DFT results

Crystal  Symmetry  Case  Functional  Calculated VBM–CBM gap [eV]  lab value
tetragonal ordered Mg0.5Cd0.5Te  P-4m2, no. 115  -  PBEsol  1.51  -
rock-salt BaSe  Fm-3m  at 0.5 GPa  HSE06@PBE  2.68  BaSe (Fm-3m) at ambient pressure: band gap = 3.6 eV
cubic Al2RhRu  Fm-3m, no. 225  -  SCAN  0.00  -
tetragonal ordered TlBr0.5I0.5  P4/mmm, no. 123  -  PBE  1.98  -
tetragonal NbO4Sc  P-4m2, no. 115  under 3 GPa  PBE0  4.00  NbO4Sc (monoclinic wolframite-type, P2/c) at ambient pressure: band gap = 4.8 eV (powder, UV-vis diffuse reflectance)
trigonal CdMg3S3Se3Zn2  P31m, no. 157  [0001] axis strained uniaxially by +1.2%  HSE06@PBE  2.77  -
monoclinic AsAu2O8P  C2, no. 5  -  PBE0@PBE  4.24  -
1T-Se2Sn  P-3m1, no. 164  [11-20] axis strained uniaxially by +0.5%  PBE+D3  0.37  unstrained Se2Sn (CdI2 type (C6), P-3m1): band gap = 1.0 eV (indirect)
zinc-blende GaN  -  -  HSE06  2.77  band gap = 3.28 eV
tetragonal Al2CoNi  P4/mmm, no. 123  strained +3% in shear between [100] and [001]  PW91  0.00  -
rhombohedral CCrHf4N4  R3m, no. 160  in the Hf4TiCN4 lattice  PBE  0.00  -
rhombohedral AlCo8Ta3  R3m, no. 160  under 10 GPa  PBE  0.00  -
cubic CuI4Na3  P-43m, no. 215  -  HSEsol  3.54  -
monoclinic Al2As3GaIn3Sb3  Cm, no. 8  -  PBEsol  0.00  -
trigonal ordered WSe1.75Te0.25  P3m1, no. 156  -  PBE0@PBE  1.74  -
monoclinic ordered Cd0.5Zn0.5S  Pm, no. 6  -  PBE0@PBE  3.17  -
Chevrel-phase Mo6PbS8  -  biaxially strained by -1.5% in the (0001) plane  GFN1-xTB (tight binding)  0.00  -
tetragonal Br2N2Sr2Ti  I4/mmm, no. 139  -  LAK  0.32  -
BaSr2Nb3O9  P4/mmm  +0.8% biaxial strain in the (110) plane  PBE  0.00  -
SrCuSb  P63/mmc  +2% biaxial strain in the (0001) plane  PBEsol  0.00  -
ordered AlSe0.5S0.5  -  sheet  HSE06  2.83  -
hexagonal CoTi  P-6m2, no. 187  -  WC  0.00  CoTi (Pm-3m): band gap = 0 eV (a metal, no gap)
rock-salt CsF  Fm-3m  +4.5% biaxial strain in the (001) plane  HSE06@PBE  7.08  unstrained CsF (NaCl structure, Fm-3m): band gap = 9.8 eV
rhombohedral NiO  R-3m, no. 166  -  PBE+U  3.61  band gap = 4.0 eV (powder, O K-edge x-ray emission and absorption)
Bi2O3  P-3m1  -  AM05  1.08  Bi2O3 (α): band gap = 2.85 eV (indirect)
tetragonal HgPtSeTe  P4/mmm, no. 123  -  SCAN  0.00  -
tetragonal MgSnTe2  P4/mmm, no. 123  -  PBE  0.00  -
trigonal ordered AlTe0.5Se0.25S0.25  P3m1, no. 156  -  PBE+D3(BJ)  0.93  -
rutile (O2Ti)  -  -  HSEsol  3.25  band gap = 3.0 eV (rutile)
orthorhombic Hf2O9Pb3Zr  Amm2, no. 38  -  r2SCANh  3.74  -
spinel Ga2O4Zn  Fd-3m, no. 227  -  HSE06@PBE  3.96  -
monoclinic CuLi2NiO4  P2/m, no. 10  -  PBE+U  0.00  -